Calculated properties

| formula | space group | system | method | remark | result | expt. |
|---|---|---|---|---|---|---|
| ZrHfSiN3 | P3m1 | - | DFT-LDA | - | calculated electronic band gap 0.0 eV | - |
| NiAs-type SnPt | P6_3/mmc | ε = +2% along [11-20], all other strain components zero | PET-OMat-S (machine-learned potential) | - | total energy per atom referenced to zero strain 3.954 meV per atom; axial stress under uniaxial loading (tensile positive) 2.921 GPa | - |
| VTaO5 | Pm | - | PET-MAD-S 1.6 (machine-learned potential) | - | average volume per atom 12 Å³ per atom | VTaO5 (Pnma): volume = 16.19 Å³/atom (diffraction) |
| AlCoW | P3_112 | - | MACE-MPA-0 (machine-learned potential) | - | average volume per atom 13 Å³ per atom | - |
| Ni4GeSi3 | Pm | - | PBE+rVV10L | - | N(E) within ~0.2 eV of EF 0.277 states/eV per atom | - |
| suredaite (SnPbS3) | - | - | DFT (PBE) | - | density 5.570 g/cc; mean nearest-neighbor separation 2.600 angstrom; unit-cell parameter a 9.087 angstrom; b-axis length 3.866 angstrom; c-axis lattice parameter 14.33 angstrom; ⟨d⟩ from the Sn site to its 6 NNs 2.606 angstrom | density = 5.96 g/cm³ (orthorhombic), a = 8.738, b = 3.792, c = 14.052 Å (diffraction, on the paper's own axes) |
| SnO2 | P2_1/c | lattice parameters set to ZrO2 values | DFT (PBE) | - | calculated minimum vertical band gap 0.493 eV | unstrained SnO2 (P42/mnm): band gap = 3.5 eV (approximate) |
| Ti6C5 | C2/m | - | DFT (PBEsol) | - | average volume per atom 11 Å³ per atom | - |
| tetragonal TiCaO3 | I4/mcm | uniaxial strain ε = -3% along [110] | DFT (PBEsol) | doubtful | average electron effective mass 0.83 m₀ | - |
| Ag2FBr | Amm2 | - | DFT (PBEsol) | doubtful | c-axis lattice parameter 11.45 angstrom | - |
| WC-type VC | - | - | DFT (PBE) | - | N(E) within ~0.2 eV of EF 0.730 states/eV per atom; average vF 2.739 10⁵ m/s; spin polarization P close to the Fermi level -10.67 %; largest atomic spin magnetic moment 0.501 μ_B | - |
| face-centered cubic Ru | - | - | DFT (PBE) | - | average volume per atom 14 Å³ per atom | Ru (P63/mmc): volume = 13.55 Å³/atom (diffraction) |
| K4Br3Cl | Pm-3m | - | HSEsol | - | calculated minimum vertical band gap 5.534 eV | - |
| AuTm | Pm-3m | - | DFT (PBE) | - | net spin moment 0.7 μB per atom | - |
| NiCoFe | Imm2 | ε = +1% along [010], all other strain components zero | DFT (PBEsol) | - | net spin moment 1.6 μB per atom | unstrained Fe0.3333Co0.3333Ni0.3333 (alloy, Fm-3m): saturation moment per atom = 1.7 μB (5 K, SQUID magnetometry) |
| TaV4C5 | I4/mmm | - | MACE-MPA-0 (machine-learned potential) | without LO-TO splitting | highest-frequency Γ mode without LO–TO splitting 639 cm^-1 | - |
| NbPb2ScO6 | Amm2 | (001) plane strained biaxially by -1.5%, remaining dimensions unchanged | BLYP | - | hole eff. mass (directional harmonic avg.) 0.594 m₀ | - |
| Sr2HfO4 | I4/mmm | on the lattice of Sr2TiO4 | SCAN | - | calculated electronic band gap 4.6 eV | - |
| NbTaC2 | P3m1 | - | MACE-MPA-0 (machine-learned potential) | - | elastic stiffness coefficient c44 140.0 GPa; Hill-averaged Poisson ratio 0.305; aggregate compressional wave velocity VP 7.040 km s⁻¹; polycrystalline transverse sound velocity 3.727 km s⁻¹; θD from elastic constants 553.5 K | - |
| CuInGeSe4 | I-4 | +1% biaxial strain in the (001) plane | DFT (PBEsol) | - | total energy per atom referenced to zero strain 0.497 meV per atom | - |
| TiSrO3 | P6_3/mmc | +2.4% equibiaxial strain in (0001) | PBE0 | - | calculated electronic band gap 4.0 eV | unstrained TiSrO3 (Pm-3m): band gap = 3.2 eV (298 K) |
| AlN | F-43m | - | WC | - | hole eff. mass (directional harmonic avg.) 0.643 m₀ | - |
| MoW2Nb3 | P3m1 | uniaxial strain ε = +1.6% along [11-20] | PET-OMat-S (machine-learned potential) | - | total energy per atom referenced to zero strain 1.984 meV per atom; axial stress under uniaxial loading (tensile positive) 2.350 GPa | - |
| HfTiCrN3 | I4mm | [110]–[001] shear strain: +4.5% | DFT (PBE) | - | net spin moment 0.4 μB per atom | - |
| BeLiSb | P6_3mc | - | PET-OMAD-S (machine-learned potential) | - | E_f -0.3 eV atom⁻¹ | - |
| AlGa5N6 | Cm | -2.4% equibiaxial strain in (001) | GFN1-xTB (tight binding) | - | total energy per atom referenced to zero strain 10.40 meV per atom; ⟨σ∥⟩ (tension positive) -5.584 GPa | - |
| W2TeO9 | Cmmm | - | DFT (PBE) | - | E_f -1.7 eV atom⁻¹ | - |
| In4TeSeS2 | P3m1 | - | PET-OMAD-S+D3(BJ) (machine-learned potential) | - | incompressibility 35 GPa | - |
| RuCoNiSi6 | Imm2 | - | DFT-LDA | doubtful: it includes the strain energy of another functional's geometry | E_f -0.5 eV atom⁻¹ | - |
| TiZrPb2O6 | P4/mmm | - | DFT (PBEsol) | - | density 8.175 g/cc; mean nearest-neighbor separation 2.140 angstrom; unit-cell parameter a 4.055 angstrom; c-axis lattice parameter 8.024 angstrom; ⟨d⟩ from the Pb site to its 12 NNs 2.858 angstrom | - |
| 4H-SiC | P63mc | -0.8% uniaxial strain along [0001] | hybrid DFT (HSE06) | - | calculated electronic band gap 3.3 eV | unstrained SiC (4H, P63mc): band gap = 3.23 eV (300 K) |
| In2SbAs | P-4m2 | at a pressure of 4 GPa | TPSS | - | average volume per atom 30 Å³ per atom | - |